Simulation summary

| crystal | symmetry | case | theory | cell volume per atom [Å³/atom] | measured |
|---|---|---|---|---|---|
| LaIBr2 | Cmc21 | ε_[100] = +1%, uniaxial | HSE06+D3(BJ) | 33 | - |
| Mo2CSi | P63/mmc | - | r2SCAN | 13 | - |
| magnesium selenide (MgSe) | R3m | ε_[1-100] = -0.8%, uniaxial | r2SCAN | 26 | - |
| In2SnS | I-42d | - | OFR2 | 31 | - |
| B2AsP | P-4m2 | - | r2SCAN | 13 | - |
| ZnO2 | Pa-3 | - | r2SCAN | 10 | - |
| Mg2BeN2 | I4/mmm | - | r2SCAN | 11 | - |
| BaSiN2 | I-42d | +1.6% biaxial strain in the (110) plane | BLYP | 16 | unstrained BaSiN2 (Cmce): volume 15.09 Å³/atom (150 K, diffraction) |